DFT results

Sb, (0001) film, about 15 Å thick, with Bi for the outermost Sb by LDA -> work function 4.00 eV
(100)-oriented gamma-TiCu surface (P4/nmm), film 6.3 angstroms in thickness by LDA -> work function 3.34 eV
(001)-oriented CoB surface (Pnma), film 3.9 angstroms in thickness by PBEsol -> work function 5.35 eV
antifluorite Mg2Ge (Fm-3m), (311) surface, 17.3 Å film by PBEsol+D3(BJ) -> work function 3.89 eV
(001)-oriented MoPt2-type VPt₂ surface (Immm), film 16.8 angstroms in thickness by r2SCAN -> work function 5.25 eV
CoNiAs2 (Pnnm), (001) surface, 5.4 Å film by PBEsol -> work function 4.95 eV
(0001)-oriented hexagonal CrSi₂ surface, film 10.5 angstroms in thickness by PBE (remark: doubtful) -> work function 4.23 eV [lab value: CrSi2 (P6222): work function 3.7 eV]
(100)-oriented TeSe surface (C2), film 5.6 angstroms in thickness by MS2 -> work function 5.49 eV
(10-10)-oriented Nb₂CN surface (R-3m), film 5.4 angstroms in thickness by PBEsol -> work function 4.26 eV
(10-10)-oriented VMoN₂ surface (P-3m1), film 7.3 angstroms in thickness by LDA -> work function 4.81 eV
(010)-oriented TaNb₂CN₂ surface (Imm2), film 8.8 angstroms in thickness by LDA -> work function 3.58 eV
Ag, (0001) slab, roughly 14 Å in thickness, outermost Ag sites occupied by Ni by PBE -> work function 4.72 eV
(110)-oriented NaLiO₄ surface (P2/m), film 7.6 angstroms in thickness by PBE+D3(BJ) -> work function 4.84 eV
(010)-oriented WMoSi₄ surface (Cmmm), film 11.7 angstroms in thickness by PBEsol -> work function 4.50 eV
(100)-oriented Ir₂NiSi₆ surface (Immm), film 5.9 angstroms in thickness by RPBE -> work function 4.62 eV
(10-11)-oriented NiAl₄ surface (R-3m), film 7.3 angstroms in thickness by LDA -> work function 4.33 eV
(110)-oriented RuNiAl₂ surface (P4/mmm), film 8.5 angstroms in thickness by PBE -> work function 4.80 eV
HfTaPtSe₆ (Cm), atomically thin sheet, 1-layer by LDA (remark: doubtful) -> work function 4.89 eV
MgZnO2 (Cmmm), (100) surface, 15.7 Å film by r2SCAN -> work function 6.02 eV
(11-20)-oriented TaNbC₂ surface (P-6m2), film 9.3 angstroms in thickness by PBEsol -> work function 4.16 eV
(010)-oriented WSiGe surface (Cmmm), film 8.0 angstroms in thickness by r2SCAN -> work function 4.45 eV
(001)-oriented PdNiGeSi surface (P2₁/m), film 18.0 angstroms in thickness by PBEsol -> work function 4.58 eV
(110)-oriented TiRuAgAl surface (F-43m), film 6.6 angstroms in thickness by PBEsol -> work function 4.47 eV
PtNiAl2 (Pmmm), (110) surface, 10.6 Å film by r2SCAN -> work function 4.88 eV
HfSeTe, atomically thin sheet by PBEsol -> work function 4.81 eV
(111)-oriented antifluorite Rh₂P surface, film 19.0 angstroms in thickness by PBE -> work function 4.64 eV
(11-20)-oriented γ-MoC surface, film 7.3 angstroms in thickness by r2SCAN -> work function 4.24 eV [lab value: MoC (phase not stated): work function 3.8 eV]
(001)-oriented bcc Fe surface (Im-3m), film 9.9 angstroms in thickness by LDA -> work function 3.82 eV [lab value: work function 4.67 eV ((001) face)]
(001)-oriented Ni surface, film 5.2 angstroms in thickness by PBEsol -> work function 5.03 eV [lab value: work function 5.22 eV ((001) face)]
FeSe, sheet by PBE -> work function 4.40 eV
(100)-oriented CuAl₆ surface (C2/m), film 5.6 angstroms in thickness by PBEsol -> work function 4.31 eV
Ti3O5 (Cmcm), (001) surface, 9.9 Å film by r2SCAN (remark: doubtful) -> work function 3.03 eV